Computed values

[PET-OMat-S (machine-learned potential)] rutile vanadium(IV) oxide (P42/mnm, #136) (remark: doubtful: it relaxed to a cell whose proportions differ from the given one's by over 8%): V/N = 10 Å^3/atom; vs lab value: volume 9.77 Å³/atom (diffraction)
[DFT (LDA)] GaAl5As5P (Cm): electronic DOS in a window of about ±0.4 eV centered on the Fermi energy = 0.277 states/eV per atom
[DFT-PBE] GeSiO4 (Cmmm, #65): cell length a = 6.126 angstrom, b lattice parameter = 6.202 angstrom, c-axis length = 2.801 angstrom
[DFT (LDA)] (1 0 0) CuBiOTe surface (P4/nmm, #129), 4.0 Å slab (remark: doubtful: it includes the strain energy of another functional's geometry): γ_surf = 0.6 J/m2
[PBE+D3(BJ)] SnF4 (I4/mmm), Ga substituting for Sn, 1 in 5: cell spin magnetic moment = 1 Bohr magnetons, maximum local spin moment = 0.223 Bohr magnetons
[DFT (LDA)] wurtzite MgO (P63mc), (11-20) surface, 9.9 Å film: ionization potential = 5.8 eV; vs lab value: MgO (Fm-3m): ionisation energy 6.7 eV (MIES)
[DFT-r2SCAN] Mo3B (Cmcm, #63), nitrogen substituting for boron (NB), 1 out of 6: electronic DOS in a window of about ±0.4 eV centered on the Fermi energy = 0.611 states/eV per atom
[DFT-PBEsol] cooperite (platinous sulfide), arsenic substituting for sulfur (AsS), (001)-oriented, in-plane biaxial strain of -1%, 1 of 16 sites doped: energy of substitution = 1.3 eV
[B3LYP] scandium orthoaluminate (ScAlO3) (R3, #146), zirconium substituting for scandium (ZrSc) (site 2 of 2), 1 out of 8: computed maximum gap around the Fermi energy = 5.758 eV, computed E_gap (HOMO-LUMO) = 0.000 eV, cell spin magnetic moment = 1 Bohr magnetons, maximum local spin moment = 0.312 Bohr magnetons
[DFT-PBEsol] Al2SbP (P-4m2): density = 3.494 g/cm3, ⟨dNN⟩ = 2.473 angstrom, average distance between P and its 4 nearest neighbours = 2.425 angstrom, average distance between Sb and its 4 nearest neighbours = 2.617 angstrom
[DFT-PBEsol] Zr4AuP (P4/mcc, #124): ΔHf = -0.8 eV/atom
[DFT-PBEsol] (1 1 0) Ta2NbRu3 surface (P4/mmm, #123), 8.6 Å slab: ⟨dNN⟩ = 2.615 angstrom, geometric slab thickness excluding atomic radii = 6.746 angstrom, min. internuclear distance = 2.529 angstrom
[LAK] GaAl3P2As2 (P1), Ti substituting for Al (next to 1 As and 3 P), 1 in 12 (remark: doubtful: the cell isn't fully relaxed): cell spin magnetic moment = 1 Bohr magnetons, maximum local spin moment = 0.876 Bohr magnetons
[DFT-PBEsol] cadmium tin diarsenide (CdSnAs2) (R-3m, #166), aluminum substituting for cadmium (AlCd), 1 out of 7: energy of substitution = -0.5 eV
[rev-vdW-DF2] MnBi2S2Te2 (R3m, #160), 2D sheet, 1-layer-thick film (remark: doubtful): E_vac − E_CBM = 4.0 eV
[SevenNet-0 (machine-learned potential)] Zr2TiSe6, neutral Zr vacancy in a sheet, 36-atom cell, from the pure elements: defect formation enthalpy ΔHf = 5.0 eV
[DFT-r2SCAN] (11-20) FeCoSi4 surface (R-3m, #166), 5.7 Å slab (remark: doubtful): electronic DOS in a window of about ±0.2 eV centered on the Fermi energy = 0.470 states/eV per atom
[PET-OMat-S (machine-learned potential)] (0 1 0) HfTiNbN3 surface (Imm2, #44), 4.4 Å slab: γ_surf = 1.2 J/m2
[DFT (LDA)] orthorhombic GeS (Pnma), sheet, 2 layers: cleavage energy = 0.6 J/m2
[rVV10] WMoSTe3 (C2/m, #12), 2D sheet, thickness of 2 layers: ionization potential = 5.2 eV
[DFT-PBEsol] TaNbO5 (Pmn21): computed bandgap energy = 2.1 eV
[DFT-PBE] (0 1 0) SnGeN2 surface (Ima2, #46), 7.8 Å slab: γ_surf = 0.9 J/m2
[DFT-PBEsol] Cs2TiF6 (P-3m1): ΔHf = -3.3 eV/atom
[DFT (LDA)] TiMoS2Se2 (P3m1, #156), neutral sulfur-site vacancy (VS) (next to 3 Ti), 24-atom simulation cell: electronic DOS in a window of about ±0.4 eV centered on the Fermi energy = 0.271 states/eV per atom